SiP2O6F2 [P-3, #147], -0.75% (0001) biaxial strain
functional: r2SCAN+D3(BJ)
mean atomic volume: 11 A^3/atom

BaAg2IrF8 [P2/m, #10], +3% (100) biaxial strain
functional: r²SCAN
mean atomic volume: 16 A^3/atom

WZnAl2 [I-4m2, #119]
functional: r²SCAN
mean atomic volume: 15 A^3/atom

TiNi4S4 [I-42m]
functional: GGA-PBEsol
mean atomic volume: 15 A^3/atom

CeNi2In [Fm-3m]
functional: AM05
mean atomic volume: 17 A^3/atom

PdPt3Se8 [R-3, #148], +1.6% (0001) biaxial strain
functional: r²SCAN
mean atomic volume: 20 A^3/atom

Ti4W5 [I4/mmm, #139], under uniaxial strain of +3.6% in the [100] direction
functional: PET-MAD-S 1.6 (machine-learned potential)
mean atomic volume: 16 A^3/atom

FePd [Pm-3m]
functional: EAM (force field)
remark: not the ground state
mean atomic volume: 13 A^3/atom

LaYAl2O6 [Imm2, #44], under uniaxial strain of +1.6% in the [100] direction
functional: GGA-PBEsol
mean atomic volume: 11 A^3/atom

C2F4 [P2_1/c, #14], under 4 GPa
functional: rev-vdW-DF2
mean atomic volume: 10 A^3/atom

ordered AlP0.4As0.2Sb0.4 [Cm, #8]
functional: PET-OMAD-S (machine-learned potential)
mean atomic volume: 24 A^3/atom

SrMnSO6 [P312]
functional: SevenNet-l3i5 (machine-learned potential)
mean atomic volume: 12 A^3/atom

Cd2ZnS2Se [Cmc2_1, #36]
functional: r²SCAN
mean atomic volume: 24 A^3/atom

C16H11ClO [P1], +0.75% uniaxial strain along [010]
functional: r2SCAN+rVV10
mean atomic volume: 10 A^3/atom
experimental value: unstrained C16H11ClO (P1): volume = 10.22 Å³/atom (100 K, diffraction)

SeOF2 [Pca2_1, #29]
functional: LDA
mean atomic volume: 13 A^3/atom
experimental value: volume = 16.44 Å³/atom (diffraction)

Mn3Sn2Se2 [R-3m, #166], spin-restricted
functional: GGA-PBEsol
mean atomic volume: 16 A^3/atom

Be2AlGaSi2N6 [P1]
functional: MACE-MPA-0 (machine-learned potential)
mean atomic volume: 9 A^3/atom

C32H34N2O2Se2 [P-1, #2]
functional: r2SCAN+D3(BJ)
mean atomic volume: 9 A^3/atom

Hf3C2 [P4/mbm, #127]
functional: PET-OMat-S (machine-learned potential)
mean atomic volume: 14 A^3/atom

InSe [I4/mmm], +0.5% biaxial strain in the (001) plane
functional: PET-OMat-S (machine-learned potential)
mean atomic volume: 26 A^3/atom

C8H20Cu2I2N4S4 [P-1], +0.75% biaxial strain in the (010) plane
functional: PET-OMAD-S+D3(BJ) (machine-learned potential)
mean atomic volume: 11 A^3/atom
experimental value: unstrained C8H20Cu2I2N4S4 (P-1): volume = 12.75 Å³/atom (296 K, diffraction)

Cd3SnS2Se2 [Pmm2, #25]
functional: r²SCAN
mean atomic volume: 23 A^3/atom

ZrNbSe3Te [Pm, #6], -3% (001) biaxial strain
functional: r2SCAN+rVV10
mean atomic volume: 24 A^3/atom

SNF [P-42_1c, #114], under 2 GPa
functional: PET-OMat-S+D3(BJ) (machine-learned potential)
mean atomic volume: 13 A^3/atom